orthorhombic RbGaO2 [Cmce, orthorhombic]
functional: r²SCAN
density: 4.45 g/cm³
energy above competing phases: 11 meV/atom
cohesive energy: 4.31 eV/atom

NiBN [R3m]
functional: r²SCAN
density: 6.07 g/cm³
energy above competing phases: 172 meV/atom
cohesive energy: 5.96 eV/atom
states at Fermi level: 0.37 per eV per atom

HgZn4S5 [I-4]
functional: HSE06
calculated band gap: 2.62 eV

orthorhombic ZrBi [Cmcm, orthorhombic]
functional: PBE
bulk modulus: 84 GPa

orthorhombic K4AgF5 [Immm, orthorhombic]
functional: HSE06
calculated least direct gap: 4.60 eV
density: 3.23 g/cm³
energy above competing phases: 8 meV/atom

monoclinic CuNbO3 [C2/m, monoclinic]
functional: r²SCAN
energy above competing phases: 32 meV/atom

orthorhombic RbBaI3 [Cmcm, orthorhombic]
functional: r²SCAN
density: 3.98 g/cm³
energy above competing phases: 31 meV/atom
cohesive energy: 3.24 eV/atom

trigonal CuB9N9I [P3, trigonal]
functional: HSE06
calculated least direct gap: 3.14 eV

BaZnOS [Cmcm]
functional: HSEsol
calculated band gap: 3.23 eV
experiment: band gap = 3.9 eV (powder, diffuse reflectance)

tetragonal TlInSe2 [I-4m2, tetragonal]
functional: r2SCAN+rVV10
calculated band gap: 1.23 eV
experiment: TlInSe2 (I4/mcm): band gap = 1.12 eV (thermal gap from electrical transport)

orthorhombic AgFeOBr2 [Pmmn, orthorhombic]
functional: r2SCAN+U+rVV10
net moment: 0.00 μB per atom

Cs2TeF6 [P-3m1]
functional: PBE
density: 4.29 g/cm³
energy above competing phases: -8 meV/atom
cohesive energy: 3.68 eV/atom

trigonal V2C [P-3m1, trigonal]
functional: r2SCAN+rVV10
volume: 10.7 Å³ per atom
experiment: V2C (Pbcn): volume = 10.99 Å³/atom (diffraction)

monoclinic Na2FeNbO6 [P2_1/c, monoclinic]
functional: PBE
volume: 10.9 Å³ per atom

hexagonal ZnBe2N2 [P6_3mc, hexagonal]
functional: PBEsol
volume: 8.1 Å³ per atom

tetragonal CuBe3S4 [P-4m2, tetragonal]
functional: r2SCAN+rVV10
energy of formation: -0.96 eV per atom

Cs9Mn2O2F9 [I4/mmm]
functional: r2SCAN+U
largest atomic moment: 4.19 μB
magnetisation: 0.00 T
lead of parallel spins over the best other order: -30 meV per magnetic atom

orthorhombic Mn2RhS4 [Imma, orthorhombic]
functional: r2SCAN+rVV10
energy of formation: -0.86 eV per atom

tetragonal Cu2ThO4 [I4_1/a, tetragonal]
functional: r²SCAN
largest atomic moment: 0.60 μB
magnetisation: 0.00 T
lead of parallel spins over the best other order: -14.3 meV per magnetic atom

O1-CoO2 [P-3m1]
functional: r2SCAN+U+rVV10
net moment: 0.00 μB per atom

tetragonal LiRuRhSb [P4/nmm, tetragonal]
functional: r²SCAN
net moment: 0.00 μB per atom

tetragonal CoNi2P [I-4, tetragonal]
functional: PBE
net moment: 0.00 μB per atom

orthorhombic Rb2K2OF2 [Cmmm, orthorhombic]
functional: r²SCAN
calculated band gap: 1.38 eV

orthorhombic Fe5CoGa2 [Amm2, orthorhombic]
functional: r²SCAN
density: 8.19 g/cm³
energy above competing phases: 58 meV/atom
cohesive energy: 4.32 eV/atom
states at Fermi level: 0.59 per eV per atom